DFT results

Experiment gives unstrained CsBr (cubic, Pm-3m) a bulk modulus of 16 GPa (293 K, polycrystal average from single-crystal data). cubic cesium bromide [Pm-3m] (using the CsCl cell parameters) was studied in SevenNet-0 (machine-learned potential), where its bulk modulus B_0 equals 24 GPa. tetragonal ordered AlAs0.5Sb0.5 [P-4m2] was studied in PET-OMat-S (machine-learned potential), where its bulk modulus B_0 equals 57 GPa. Within PBEsol, cubic HfPtSi [F-43m] is found to have a bulk modulus B_0 of 177 GPa. Within MACE-MPA-0 (machine-learned potential), orthorhombic FeCoB [Ima2] is found to have a bulk modulus B_0 of 239 GPa. In experiments on ZrSiTe (P4/nmm), the bulk modulus is 40.9 GPa (single crystal, high-pressure single-crystal X-ray diffraction). tetragonal zirconium silicon telluride [P4/nmm] (using the ZrGeTe cell parameters) was studied in PBE+D3(BJ), where its bulk modulus B_0 equals 85 GPa. Measurements on InSe (C2/m) find a bulk modulus of 44 GPa (equation-of-state fit). monoclinic indium monoselenide [C2/m] was studied in PBE+D3(BJ), where its bulk modulus B_0 equals 33 GPa. trigonal platinum(IV) sulfide [P-3m1] was studied in LDA, where its bulk modulus B_0 equals 88 GPa. Within PET-OMat-S (machine-learned potential), tetragonal Ta6PtAl [P-4m2] is found to have a bulk modulus B_0 of 190 GPa. Measurements on GaAs (F-43m) find a bulk modulus of 75 GPa (cubic). Within CHGNet 0.3.0 (machine-learned potential), zinc-blende GaAs [F-43m] is found to have a bulk modulus B_0 of 11 GPa. Sn5Si3 [P3m1] was studied in GFN1-xTB (tight binding), where its bulk modulus B_0 equals 56 GPa. Within PET-OMat-S+D3(BJ) (machine-learned potential), hexagonal ordered InSe0.5S0.5 [P-6m2] is found to have a bulk modulus B_0 of 31 GPa. TaW3Si8 [Immm] was studied in PET-OMat-S (machine-learned potential), where its bulk modulus B_0 equals 205 GPa. Within LDA, MgTe [Fm-3m] is found to have a bulk modulus B_0 of 50 GPa. Within PET-OMat-S (machine-learned potential), orthorhombic Co2TaO4 [Imma] is found to have a bulk modulus B_0 of 143 GPa. monoclinic MoSnSe4 [P2/m] was studied in LDA, where its bulk modulus B_0 equals 50 GPa. rhombohedral ordered Sn0.4Ge0.6Se0.6Te0.4 [R3m] was studied in PBE, where its bulk modulus B_0 equals 33 GPa. Within PET-MAD-S 1.6 (machine-learned potential), tetragonal ZnGaAl [P4mm] (remark: doubtful: it relaxed to a cell whose proportions differ from the given one's by over 8%) is found to have a bulk modulus B_0 of 67 GPa. Within PBEsol, ThRu2Ge2 [I4/mmm] is found to have a bulk modulus B_0 of 169 GPa. Within MACE-MPA-0 (machine-learned potential), cubic AlBiO3 is found to have a bulk modulus B_0 of 195 GPa. Within MACE-MPA-0 (machine-learned potential), orthorhombic ordered In0.5Al0.5P0.5Sb0.5 [Pmm2] (using the InGaPSb cell parameters) is found to have a bulk modulus B_0 of 56 GPa. monoclinic InGa5P6 [Cm] was studied in GFN1-xTB (tight binding), where its bulk modulus B_0 equals 71 GPa. Within GFN1-xTB (tight binding), rhombohedral ordered CuBr0.5I0.5 [R3m] is found to have a bulk modulus B_0 of 51 GPa. Within PBEsol, tetragonal InAl2P2As [I-4m2] (using the InGa2P2As cell parameters) is found to have a bulk modulus B_0 of 77 GPa. Within MACE-MPA-0 (machine-learned potential), cubic NbZn3 [Pm-3m] (using the MnZn3 cell parameters) is found to have a bulk modulus B_0 of 225 GPa. tetragonal Cs2K3CuO2Te [P-4m2] was studied in MACE-MPA-0 (machine-learned potential), where its bulk modulus B_0 equals 20 GPa. trigonal Cd2AsI [P3m1] was studied in PET-OMAD-S+D3(BJ) (machine-learned potential), where its bulk modulus B_0 equals 33 GPa. Within PBEsol, Zr3GeO8 [P-43m] is found to have a bulk modulus B_0 of 234 GPa. Ni6InBi [Pmm2] was studied in PET-OMat-S (machine-learned potential), where its bulk modulus B_0 equals 139 GPa. monoclinic ordered Cd0.75Hg0.25S0.25Te0.75 [Pm] was studied in Stillinger-Weber (force field), where its bulk modulus B_0 equals 47 GPa. Hg2SeTe [P3m1] was studied in Stillinger-Weber (force field), where its bulk modulus B_0 equals 46 GPa. trigonal ordered Si0.5Ge0.5 [P3m1] was studied in GFN1-xTB (tight binding), where its bulk modulus B_0 equals 76 GPa. Within LDA, cubic ordered InSb0.75P0.25 [P-43m] is found to have a bulk modulus B_0 of 51 GPa.